First-principles data

TiV2MoO8 (P-1); GGA-PBEsol; volume: 10.2 Å³/atom
MgZn2O3 (Cm); SevenNet-l3i5 (machine-learned potential); volume: 12.4 Å³/atom
2H-TaS2 (P63/mmc); PBE+D3(BJ); volume: 18.5 Å³/atom [expt.: volume 19.18 Å³/atom (diffraction)]
CoCu (P2/m); MEAM (force field); volume: 11.6 Å³/atom
zirconium titanate (P2/c); GGA-PBEsol; volume: 12.7 Å³/atom
Ba2SrTiMoO8 (R3m); PET-MAD-S 1.6 (machine-learned potential); volume: 16.4 Å³/atom
germanium (I41/amd); r²SCAN; volume: 22.8 Å³/atom [expt.: Ge (Fd-3m): volume 22.63 Å³/atom (diffraction)]
AlGa2B3N3As3 (P-62m); MACE-MPA-0+D3(BJ) (machine-learned potential); volume: 14.5 Å³/atom
Ti2CO (R-3m); LDA; volume: 9.5 Å³/atom
Cs3Sr2PbCl9 (P-3m1); PET-OMAD-S (machine-learned potential); volume: 35.5 Å³/atom
Ba2ZrSnO6 (P4/mmm); rigid-ion Morse (force field); volume: 14.4 Å³/atom
cadmium hafnate (R3c); MACE-MPA-0 (machine-learned potential); volume: 13.0 Å³/atom
Ag (R-3m); SCC-DFTB (tight binding); volume: 19.3 Å³/atom [expt.: Ag (Fm-3m): volume 16.87 Å³/atom (diffraction)]
Ti2CO2 (I-4m2); optB88-vdW; volume: 12.9 Å³/atom
AlBN2 (P-4m2); LDA; volume: 7.9 Å³/atom
InGaAl2O6 (Cm); AM05; volume: 10.5 Å³/atom